DFT results

Within r2SCAN, aluminum-doped germanium with a dopant concentration of 10^19.75 cm⁻³, grown at 900 °C under a hydrogen partial pressure of 10^−1.5 bar and subsequently annealed at 725 °C (remark: in holes, at the solubility limit) is found to have a common logarithm of the doping limit per cubic centimetre of 20.84.
TiMo2Si6 (space group C222) was studied in r²SCAN, where its formation energy from the elements equals -0.5 eV per atom.
tetragonal Nb-Rh-Hg compound Nb₃Rh₂Hg₂ (space group #139) was studied in r2SCAN+rVV10, where its density ρ equals 12.25 g/cc, its energy above the convex hull of competing phases equals 99 meV per atom, its cohesive energy (E_coh) equals 4.96 eV per atom and its density of states at the Fermi energy equals 0.74 per eV per atom.
Experiment gives LiTaO3 (R3c) a volume of 10.56 Å³/atom (diffraction). ferroelectric lithium tantalate was studied in r2SCAN+rVV10, where its V/N equals 10 Å^3/atom.
The (10-11) surface of LiLa2Ir3 (space group R-3m) was studied in GGA-PBE, where its γ_surf equals 1.2 J/m².
Hg2PCl2 (space group C2/m) was studied in r2SCAN+rVV10, where its min. optical phonon freq. (Γ point) equals 29 1/cm and its highest Γ-point phonon frequency including LO–TO splitting equals 477 1/cm.
hexagonal DyRh₃B₂ (dysprosium rhodium boride) (space group #191) was studied in r²SCAN, where its formation energy from the elements equals -0.8 eV per atom.
Within DFT-LDA, triclinic Zn₂GaSe₃Br (space group #1) is found to have a density ρ of 5.28 g/cc.
Within r2SCAN+rVV10, tetragonal Ba₂Ru₂HgAs₂ (barium ruthenium mercury arsenide) (space group #139) is found to have a calculated bandgap energy of 0.0 eV.
K2PdH4 (space group I4/mmm) was studied in HSE, where its calculated bandgap energy equals 3.9 eV.
TiN (4 nm) with Zr at the Σ5(210) GBs was studied in PBE with saddles, where its log₁₀(τ/h) equals -0.35, its energy of solution of a Cu atom equals 0.170 eV, its copper migration energy equals 0.892 eV and its GB energy equals 1.56 J/m².
tetragonal LaMgSb₂ (lanthanum magnesium antimonide) (space group #129) was studied in r2SCAN+rVV10, where its formation energy from the elements equals -0.9 eV per atom.
When BaMgGe (P4/nmm) is measured, the volume is 28.42 Å³/atom (diffraction). BaMgGe (space group P4/nmm) was studied in r²SCAN, where its V/N equals 29 Å^3/atom.
zircon-type cerium(IV) silicate was studied in the study of doping limits (r2SCAN, against HSE06's band edges), where its lowest Fermi level attainable by p-type doping, referenced to the VBM equals 1.21 eV and its n-type doping limit below the CBM equals -1.03 eV.
A native O interstitial in rhombohedral KGdO₂ (potassium gadolinium oxide) (space group #166) was studied in r²SCAN, where its binding energy of a single interstitial O atom equals -0.45 eV, its V(host + one O atom) − V(host) equals 8.9 Å3 and its ΔM_tot of the cell on adding one O atom equals 0.00 Bohr magnetons.
Within r²SCAN, tetragonal Zr-Sn compound Zr₂Sn (space group #139) is found to have a magnetic moment of 0.0 μ_B/atom.